- monoclinic titanium trisulphide (TiS3) (P2_1/m, #11), isolated sheet, 1 layer: DFT-HSE06 valence band maximum below the vacuum level 5.8 eV
- monoclinic aluminium tantalate (AlTaO4) (C2/m, #12), (110) surface, 10.9 Å film: PBE0@PBE valence band maximum below the vacuum level 8.6 eV
- monoclinic Cd1 Cl4 Zn1 (C2/m, #12), isolated sheet, 2 layers: HSE06@PBE valence band maximum below the vacuum level 8.8 eV
- monoclinic arsenic(III) selenide (As2Se3) (C2/m, #12), isolated sheet, 2 layers: DFT-r2SCAN valence band maximum below the vacuum level 5.3 eV
- monoclinic Hf1 Pt1 S1 Se3 (Cm, #8), isolated sheet, 1 layer: DFT-r2SCAN (remark: doubtful) valence band maximum below the vacuum level 5.7 eV
- monoclinic indium(II) selenide, isolated sheet, 1 layer: HSE06@PBE valence band maximum below the vacuum level 5.8 eV
- monoclinic Mo2 S3 Se1 (Pm, #6), isolated sheet, 2 layers: HSE06@PBE (remark: doubtful) valence band maximum below the vacuum level 5.1 eV
- orthorhombic Ge1 O4 Sn1(010) surface (P2_12_12, #18), 5.1 Å film: HSE06@PBE valence band maximum below the vacuum level 8.8 eV
- cubic zinc telluride (ZnTe) (F-43m, #216), (110) surface, 4.4 Å film: PBE+D3(BJ) valence band maximum below the vacuum level 5.4 eV; vs measured: ionisation energy 5.75 eV ((110) face)
- 2H-gallium(III) antimonide(11-20) surface, 10.8 Å film: DFT-HSE06 valence band maximum below the vacuum level 5.0 eV; vs measured: GaSb (F-43m): ionisation energy 4.76 eV
- NaCl-type tin(II) selenide(110) surface, 8.4 Å film: SCAN valence band maximum below the vacuum level 4.7 eV; vs measured: SnSe (orthorhombic (GeS-type, Pnma)): ionisation energy 4.92 eV ((100) face, XPS secondary cut-off)
- monoclinic LN (LiNbO3) (C2/c, #15), (001) surface, 9.8 Å film: DFT-PBEsol valence band maximum below the vacuum level 6.3 eV